Computed values

formula & space group & case & functional & remark & result & experiment \\
\hline
SrSbO$_2$Cl & #11 & (010) face, 12.5 Å slab & WC & doubtful: it includes the strain energy of another functional's geometry & γ$_{surf}$ 0.6 J m-2 & - \\
Zr3TiN4 & P-1 & C substituting for N (next to 1 Ti and 5 Zr), 1 in 16 & HSE & - & DOS within ~0.4 eV of E$_F$ 0.315 states/eV per atom & - \\
NbNi3 & R-3m & - & PET-OMat-S (machine-learned potential) & - & B$_0$ 211 GPa & - \\
TiPd$_6$Ni & #123 & neutral Pd vacancy (site 2 of 2), 32-atom supercell, referenced to the pure elements & BEEF-vdW & doubtful: it includes the strain energy of another functional's geometry & defect formation enthalpy ΔH$_f$ 1.0 eV & - \\
Sn$_4$Ge$_3$Si$_3$ & #44 & - & BLYP & - & DOS within ~0.4 eV of E$_F$ 0.084 states/eV per atom & - \\
ZrFeZn$_4$ & #216 & neutral Zr vacancy, 24-atom host supercell & PBEsol+DMFT & - & largest long-lived d-shell local moment in the paramagnetic state 1.865 Bohr magnetons; largest unscreened (instantaneous) d-shell local moment 2.454 Bohr magnetons & - \\
Co$_2$Zr$_3$Si$_4$ & #12 & Hf replacing Zr (13-fold site), sublattice concentration 1/9 & HSE & - & substitution energy E$_{sub}$ 0.2 eV & - \\
ScIn$_7$N$_8$ & #12 & neutral Li interstitial, 32-atom supercell, referenced to the pure elements & r²SCAN & - & defect formation enthalpy ΔH$_f$ 2.7 eV & - \\
Pb$_2$O$_3$ & #14 & (001) face, 7.2 Å slab & r²SCAN & - & mean nearest-neighbour (NN) spacing 2.123 Å; slab thickness d between the centres of the outermost atoms 6.297 Å; shortest interatomic distance d$_{min}$ 2.011 Å & - \\
W$_3$VS$_7$Te & #156 & neutral S vacancy (site 4 of 7), 36-atom supercell, referenced to the pure elements & vdW-DF-C09 & doubtful: it includes the strain energy of another functional's geometry & defect formation enthalpy ΔH$_f$ 3.9 eV & - \\
Y$_4$Ge$_2$N & #139 & Si replacing Ge, sublattice concentration 1/10 & r2SCAN+SOC & doubtful: it includes the strain energy of another functional's geometry & substitution energy E$_{sub}$ 0.4 eV & - \\
ZrB$_2$ & - & (10-11) thin film, thickness t ≈ 13 Å & GGA-PBEsol & - & theoretical energy band gap 0.0 eV & - \\
K$_4$H$_3$F & #139 & - & HSE & - & theoretical largest spacing between adjacent energy levels near the Fermi level 4.834 eV; theoretical energy separation between the highest filled and lowest empty states 4.834 eV & - \\
ZnCo$_2$O$_4$ & #141 & Ir replacing Co, sublattice concentration 1/8 & r2SCAN0 & - & theoretical largest spacing between adjacent energy levels near the Fermi level 3.277 eV; theoretical energy separation between the highest filled and lowest empty states 3.277 eV & ZnCo2O4 (Fd-3m): optical gap = 2.26 eV (film, optical transmission) \\
In2SeS & Pmn21 & - & TASK & - & effective mass of electrons 0.23 m_0 & - \\
VRhSb & F-43m & - & GGA-PBEsol & - & a 6.001 Å; ρ$_{calc}$ 8.471 g/cm³; mean nearest-neighbour (NN) spacing 2.599 Å; shortest interatomic distance d$_{min}$ 2.599 Å & - \\
InSiTe3 & P-31m & Rh substituting for Si, 1 in 6 & HSE & doubtful & cell spin magnetic moment 0.500 Bohr magnetons; maximum local spin moment 0.264 Bohr magnetons & - \\
2H-WSe$_2$ & #194 & Ni replacing W, sublattice concentration 1/18 & r2SCAN+rVV10 & doubtful: it includes the strain energy of another functional's geometry & substitution energy E$_{sub}$ 3.6 eV & - \\
PtCuZn3 & C2/c & (001) surface, 4.3 Å film & r2SCAN+SOC & - & workfunction 4.6 eV & - \\
In2AlAs3 & C2221 & (110) surface, 16.9 Å film & GGA-PBEsol & - & γ$_{surf}$ 0.8 J m-2 & - \\
Mg$_{15}$Y & #187 & - & DFT-LDA & - & DOS within ~0.4 eV of E$_F$ 0.426 states/eV per atom & - \\
spinel Ni$_2$GeO$_4$ & - & Bi replacing Ni, sublattice concentration 1/8 & GGA-PBEsol & - & theoretical largest spacing between adjacent energy levels near the Fermi level 0.489 eV; theoretical energy separation between the highest filled and lowest empty states 0.000 eV & - \\
Mg$_2$Rh$_3$In & #123 & (110) face, 6.6 Å slab & HSE & - & DOS within ~0.2 eV of E$_F$ 0.387 states/eV per atom & - \\
LaAgInGa & #216 & (110) face, 10.0 Å slab & WC & - & workfunction 3.3 eV & - \\